GGA-PBE gives cubic Y4Sb2S3 (space group P-43m, no. 215) (remark: doubtful: the gap is so narrow that the bands may be crossed or inverted) a calculated smallest direct gap of 0.047 eV.
LDA gives a nanosheet of ordered GaSe0.5S0.5 a calculated smallest direct gap of 2.487 eV.
GGA-PBEsol predicts that tetragonal strontium gallium niobium oxide (Sr3GaNbO7) (space group I4mm, no. 107) (+2% biaxial (001) strain at constant perpendicular cell length) has a nearest-neighbor distance averaged over all atoms of 2.103 Å, a minimum first-shell coordination distance d_min of Ga of 1.933 Å and a maximum first-shell bond length around gallium of 2.013 Å.
HSE06@PBE predicts that Ga5AlP4As2 (space group P3m1) (+1.6% uniaxial strain along [11-20]) has a calculated smallest direct gap of 1.420 eV.
GGA-PBEsol gives Pb2Ir2O5 (space group P4/mmm) a ΔEf of -0.61 eV/atom.
WC predicts that monoclinic gallium aluminum phosphide (Ga2AlP3) (space group Cm, no. 8) has a calculated E_gap of 1.49 eV.
optB88-vdW predicts that trigonal ordered In0.5Al0.5P (space group P3m1, no. 156) (using the InGaP2 cell parameters) has a conduction-band effective mass of 0.39 m₀.
PBE+D3(BJ) gives HfReS2Se2 (space group P-6m2) (+1.2% biaxial strain in the (0001) plane) a unit-cell parameter a of 3.467 Å, a lattice parameter c of 12.11 Å, a mass density of 7.727 g/cm3, a nearest-neighbor distance averaged over all atoms of 2.542 Å, a minimum first-shell coordination distance d_min of Se of 2.645 Å and a maximum first-shell bond length around selenium of 2.645 Å.
GGA-PBEsol predicts that trigonal cobalt ruthenium nickel silicide (CoRuNiSi6) (space group P3m1, no. 156) has a ΔEf of -0.47 eV/atom.
SCAN predicts that rhombohedral indium gallium oxide (InGaO3) (space group R32, no. 155) (remark: doubtful: it includes the strain energy of another functional's geometry) has a ΔEf of -1.91 eV/atom.
GGA-PBEsol gives tetragonal Mg4Ir10CoNiB4 (space group P4/m, no. 83) (-3.6% biaxial (001) strain at constant perpendicular cell length) a DOS within ~0.4 eV of EF of 0.564 states/eV per atom, a spin polarisation near the Fermi level of -9.93 %, a max. atomic spin moment ms of 1.525 Bohr magnetons, an energy relative to the unstrained structure of 63.26 meV per atom and a half-trace of the in-plane stress tensor (compression negative) of -24.63 GPa.
As measured, LiF (Fm-3m) has a band gap of 13.7 eV (single crystal, direct). GW (G0W0@PBE) predicts that rock-salt lithium fluoride has a calculated E_gap of 13.56 eV.
GGA-PBE predicts that orthorhombic ZnGeN2 (space group Pna21) (-2% biaxial strain in the (001) plane) has a maximum first-shell bond length around zinc of 2.054 Å and a strain perpendicular to the (001) plane of 0.937 %.
In the lab, unstrained BN (hexagonal, AA' stacking, P63/mmc) shows a highest zone-centre phonon of 1367 cm⁻¹ (infrared spectroscopy). r²SCAN+D3(BJ)-ATM gives w-BN (space group P63mc) (+1.6% biaxial strain in the (10-10) plane) (remark: without LO-TO splitting) a top zone-centre optical mode of 1128 cm⁻¹.
SevenNet-l3i5 (machine-learned potential) predicts that C15 CaPd2 (space group Fd-3m, no. 227) (under 4.5 GPa) has an atomic volume of 18.6 A^3/atom.
GGA-PBEsol predicts that orthorhombic gallium scandium nitride (GaSc5N6) (space group Amm2, no. 38) ((001)-plane biaxial strain: -1.5%) has an atomic volume of 12.7 A^3/atom.
GGA-PBE predicts that rhombohedral BST50 (space group R3m, no. 160) has a conduction-band effective mass of 1.17 m₀.
LDA predicts that monoclinic copper iron iodide (CuFeI4) (space group Cm, no. 8) ((001)-plane biaxial strain: -4.5%) (remark: doubtful) has an energy relative to the unstrained structure of 28.39 meV per atom and a half-trace of the in-plane stress tensor (compression negative) of -4.064 GPa.
GGA-PBEsol gives tetragonal ordered Hf0.4Zr0.6O2 (space group I4/mmm, no. 139) a calculated smallest direct gap of 3.505 eV.
GGA-PBE gives monoclinic sodium lithium vanadium oxide (NaLiVO2) (space group Pm, no. 6) an atomic volume of 12.5 A^3/atom.
LDA gives GeSc4Te7 (space group P-3m1) (remark: doubtful: it includes the strain energy of another functional's geometry) a ΔEf of -0.98 eV/atom.
GGA-PBEsol gives monoclinic Fe-Pt-Ni compound Fe2PtNi (space group P2/m, no. 10) (under uniaxial strain of +3% in the [010] direction, other dimensions fixed) a calculated E_gap of 0.00 eV.
In the lab, unstrained Ba2ZrTiO6 (alloy, Pm-3m) shows a band gap of 3.3 eV (diffuse reflectance). optB88-vdW gives tetragonal barium zirconium titanium oxide (Ba2ZrTiO6) (space group P4/mmm, no. 123) (applied [100]–[001] shear of +2.4%) a calculated E_gap of 1.83 eV.
GGA-PBE gives trigonal SnPbSSe (space group P3m1, no. 156) a calculated smallest direct gap of 0.993 eV.